Q: What does GW (G0W0@PBEsol) give for Al$_{3}$BN$_{4}$ (P3m1)?
A: The calculated band gap E$_{g}$ is 6.03 eV.

Task: estimate the DFT-HSE06 result for LiLaHfTiO6 (F-43m) (at 5 GPa).
Answer: calculated band gap E$_{g}$ 3.94 eV

Q: What does DFT-PBE give for MgCd$_{2}$CoO$_{4}$ (P3m1) (remark: not the ground state)?
A: The ΔE$_{f}$ is -1.26 eV atom⁻¹.

Q: What does BLYP give for Co$_{2}$OS (P$\bar{6}$m2) (at p = 10 GPa)?
A: The lowest zone-centre optic mode frequency (negative when imaginary) is 145.3 cm⁻¹.

Task: estimate the MACE-MPA-0 (machine-learned potential) result for Co$_{3}$Pd (C2/m).
Answer: ΔE$_{f}$ 0.07 eV atom⁻¹

Task: estimate the r²SCAN+SOC result for YRu$_{2}$P$_{2}$ (I4/mmm) (under uniaxial strain of +1% in the [001] direction).
Answer: average volume per atom 15.7 Å^3/atom

Task: estimate the MACE-MPA-0 (machine-learned potential) result for FeNi$_{2}$Cu (R3m).
Answer: shear modulus (VRH average) 68.74 GPa, Hill-averaged Young's modulus 181.3 GPa, single-crystal elastic constant C11 292.5 GPa, single-crystal elastic constant C12 120.5 GPa, single-crystal elastic constant C13 91.00 GPa and single-crystal elastic constant C33 312.2 GPa

Q: What does DFT-PBEsol give for ordered Hf$_{0.5}$Zr$_{0.5}$NbSi$_{2}$ (Pmmm)?
A: The near-Fermi-level density of states (DOS, window half-width ≈ 0.2 eV) is 0.502 states/eV per atom.

Task: estimate the revPBE result for a nanosheet of VSe$_{2}$.
Answer: near-Fermi-level density of states (DOS, window half-width ≈ 0.2 eV) 0.498 states/eV per atom, spin polarization near the Fermi level 81.47 % and largest atomic spin magnetic moment 1.417 μB

Task: estimate the rigid-ion Morse (force field) result for MgZnGeO$_{4}$ (Imma) (under uniaxial strain of +2% in the [100] direction).
Answer: elastic strain energy 3.321 meV atom⁻¹ and applied uniaxial stress (σ > 0 for tension) 5.063 GPa

Task: estimate the DFT (LDA) result for LuTaO$_{4}$ (I$\bar{4}$m2).
Answer: average volume per atom 13.8 Å^3/atom
Experimentally, LuTaO4 (P2/c) has a volume of 11.92 Å³/atom (diffraction).

Task: estimate the DFT-PBE result for hcp Al.
Answer: average volume per atom 16.6 Å^3/atom
Experiment gives Al (Fm-3m) a volume of 16.41 Å³/atom (diffraction).

Task: estimate the DFT-PBEsol result for w-BN (P63mc) (-1% uniaxial strain along [0001]) (remark: without LO-TO splitting).
Answer: top zone-centre optical mode 1124 cm⁻¹
As measured, unstrained BN (hexagonal, AA' stacking, P63/mmc) has a highest zone-centre phonon of 1367 cm⁻¹ (infrared spectroscopy).

Task: estimate the DFT (LDA) result for a nanosheet of ordered Mo$_{0.5}$W$_{0.5}$Te$_{2}$ (under an in-plane biaxial strain of +1.5%).
Answer: calculated lowest direct band-gap energy E$_{dir}$ 1.084 eV

Q: What does DFT-PBEsol give for ordered Ge$_{0.5}$Si$_{2.5}$N$_{4}$ (I$\bar{4}$) ((001) in-plane biaxial strain of +3%, no out-of-plane cell relaxation)?
A: The elastic strain energy is 29.34 meV atom⁻¹ and the mean in-plane normal stress in the tension-positive convention is 15.12 GPa.

Task: estimate the DFT-r2SCAN result for A15 Nb$_{3}$Ge ((110) in-plane biaxial strain of +2%, no out-of-plane cell relaxation).
Answer: near-Fermi-level density of states (DOS, window half-width ≈ 0.2 eV) 1.236 states/eV per atom, elastic strain energy 14.84 meV atom⁻¹ and mean in-plane normal stress in the tension-positive convention 7.174 GPa

Q: What does DFT-PBE give for SbB$_{7}$N$_{8}$ (Amm2) (constrained to the AlB$_{7}$N$_{8}$ lattice) (remark: doubtful)?
A: The near-Fermi-level density of states (DOS, window half-width ≈ 0.4 eV) is 0.200 states/eV per atom.

Q: What does DFT-r2SCAN give for SrPbTi$_{2}$O$_{6}$ (P4/mmm) (remark: doubtful)?
A: The m$_{e}$* is 0.67 m0.

Q: What does DFT-PBE give for Tl$_{4}$V$_{2}$O$_{7}$ (P$\bar{3}$m1) (under uniaxial strain of +1% in the [1$\bar{1}$00] direction)?
A: The average volume per atom is 19.5 Å^3/atom.
When unstrained Tl4V2O7 (P-3m1) is measured, the volume is 18.17 Å³/atom (293 K, diffraction).

Q: What does DFT-HSE06 give for a sheet of CrPO4?
A: The electron affinity is 4.96 eV.

Task: estimate the DFT-r2SCAN result for L11 CoPt.
Answer: magnetic moment 1.10 Bohr magnetons per atom
Measurements on CoPt (P4/mmm) find a saturation moment per atom of 1.2 μB (magnetization).

Q: What does DFT (LDA) give for Cs6OCl4 (R-3c)?
A: The calculated band gap E$_{g}$ is 1.83 eV.

Task: estimate the PW91 result for ordered Zr$_{0.5}$Ti$_{0.5}$Si$_{0.75}$Ge$_{0.25}$ (Pm).
Answer: near-Fermi-level density of states (DOS, window half-width ≈ 0.2 eV) 0.287 states/eV per atom

Q: What does DFT-PBE give for HfO$_{2}$ (P6$_{4}$22)?
A: The calculated band gap E$_{g}$ is 4.47 eV.
As measured, HfO2 (amorphous) has a band gap of 5.7 eV (electron energy loss spectroscopy).